Simulation summary

* orthorhombic GeS [Pnma], point defect Al_{Ge}, dopant: Al, 25%: rev-vdW-DF2 (remark: doubtful) change in average atomic volume -2.933 %
* Cs8Mg4SbAs3I4 [P1]: PET-OMAD-S (machine-learned potential) Hill-averaged shear modulus GH 4.53 GPa, E_VRH 12.04 GPa, highest Γ-point phonon frequency of the simulation cell 326.6 1/cm, formation energy referenced to the Ima2 phases of Cs2MgAsI and Cs2MgSbI -0.202 meV per atom
* SnSe2 [Fd-3m], (001) surface, 11.1 Å film: HSE06@PBE calculated lowest direct bandgap 0.887 eV; vs observed: bulk SnSe2 (P-3m1): smallest direct gap 1.62 eV (optical measurement)
* Hg2Na [P6/mmm], (10-10)-oriented surface, thickness t = 17.9 Å: LDA work function 4.2 eV
* ordered MgS0.75Te0.25 [P3m1], point defect I_{Te}, 1 in every 4 substituted: LAK total spin moment ms of the cell 1 μB, maximum spin magnetic moment on a single atom 0.026 μB
* Ti2CaSrO6 [I-42m], (100)-oriented surface, thickness t = 8.1 Å: PBEsol ionization potential 6.2 eV
* zinc-blende CdS [F-43m], (110) surface, 6.2 Å film: r2SCAN ionization potential 6.1 eV; vs observed: CdS (phase not stated): ionisation energy 6.7 eV (single crystal, (110) face, 1x1 surface)
* PdPtSi2 [Pmn21], (100)-oriented surface, thickness t = 5.3 Å: PBEsol work function 4.8 eV
* MnPtSb [F-43m]: PBE DOS near EF (about ±0.4 eV) 0.316 states/eV per atom, spin polarization ratio near the Fermi energy 62.79 %, maximum spin magnetic moment on a single atom 3.875 μB; vs observed: ordered moment 4.02 μB (half-Heusler, for Mn, spin moment only, XMCD sum rules)
* B2NP [P3m1], (11-20)-oriented surface, thickness t = 8.6 Å: PBE ionization potential 4.7 eV
* Ti5SiN8 [I-4], neutral point defect Li_{i}, 28-atom host supercell: revTPSS (remark: doubtful) total spin moment ms of the cell 0.185 μB, maximum spin magnetic moment on a single atom 0.023 μB
* AlLaO3 [I4/mcm], (100)-oriented surface, thickness t = 5.4 Å: PBE electron affinity 2.1 eV
* ordered W0.25Mo0.75S2 [Pmm2], neutral point defect V_{S} (site 3 of 4), 24-atom host supercell: HSE06@PBE calculated maximum bandgap in the neighbourhood of the Fermi energy 0.836 eV, calculated E_LUMO − E_HOMO 0.836 eV
* ordered Cd0.25Zn0.75O [P3m1], (11-20)-oriented surface, thickness t = 6.6 Å: r2SCAN calculated Eg 1.5 eV; vs observed: Cd0.25Zn0.75O (alloy, P63mc): band gap 2.46 eV (film, near-band-edge luminescence)
* Ti [Fm-3m], neutral point defect N_{i}, relative to the pure elements, supercell of 27 atoms: PBEsol formation energy -4.3 eV
* HgK2O2 [I4/mmm]: BLYP calculated lowest direct bandgap 1.871 eV
* VMoS2Te2 [P-6m2]: PBE+D3(BJ) DOS near EF (about ±0.4 eV) 0.474 states/eV per atom, spin polarization ratio near the Fermi energy -19.77 %, maximum spin magnetic moment on a single atom 0.684 μB
* CdP2SnS6 [R-3], freestanding sheet, 3-layer-thick film: rev-vdW-DF2 ionization potential 5.8 eV
* ordered PbS0.5Se0.5 [R-3m], neutral point defect V_{Pb}, relative to the pure elements, supercell of 28 atoms: LDA (remark: doubtful) formation energy 2.2 eV
* AlIn6 [C2/m], (100)-oriented surface, thickness t = 11.7 Å: PBE surface formation energy 0.3 J m⁻²
* NiPtCoFe [Pmmm]: PET-OMat-S (machine-learned potential) Hill-averaged shear modulus GH 96.27 GPa, E_VRH 244.8 GPa
* ZrNb3C4 [R-3m], neutral C interstitial, 32-atom cell, from the pure elements: optB88-vdW (remark: doubtful: it includes the strain energy of another functional's geometry) formation energy 4.5 eV
* WMoS4 [Pmma], sheet, 1 layer: PBE0@PBE ionization potential 6.4 eV
* Ga2AlPAs2 [Pm], Te substituting for P (next to 2 Al and 2 Ga), 1 in 4: PBE+D4 calculated maximum bandgap in the neighbourhood of the Fermi energy 0.776 eV, calculated E_LUMO − E_HOMO 0.000 eV
* PdSeS [Pca21]: PBEsol lattice constant a 7.565 Å, lattice parameter b 5.703 Å, unit cell dimension c 5.599 Å, calculated density 5.979 g cm⁻³, avg. NN distance rNN 2.276 Å, mean nearest-neighbour (NN) distance of selenium for a coordination number of 3 2.374 Å
* AlCr2VO6 [R3]: PBE (remark: not the ground state) lattice constant a 4.984 Å, unit cell dimension c 13.56 Å, calculated density 4.745 g cm⁻³, avg. NN distance rNN 1.941 Å, mean nearest-neighbour (NN) distance of chromium for a coordination number of 6 2.012 Å
* LiH [Fm-3m], (110) surface, 8.5 Å film: HSE06 ionization potential 5.1 eV
* beta-InCl, neutral point defect V_{Cl}, in the chlorine-rich limit, using a cell of 24 atoms: PET-MAD-S 1.6 (machine-learned potential) formation energy 3.3 eV
* Ta2VTi2C5 [R-3m], point defect Pb_{Ta}, dopant: Pb, 25%: PBE DOS near EF (about ±0.4 eV) 0.311 states/eV per atom
* monoclinic InSe [C2/m], freestanding sheet, 3-layer-thick film: PBE+D3(BJ) cleaving energy 0.5 J m⁻²
* 4H-SiC [P63mc], Ga substituting for Si (site 2 of 2), 1 in 16: PBEsol substitution energy 2.5 eV
* Au3Li, thin (111)-oriented layer, thickness ~9 Å, Hg replacing the outermost Au atoms: LDA DOS near EF (about ±0.2 eV) 0.189 states/eV per atom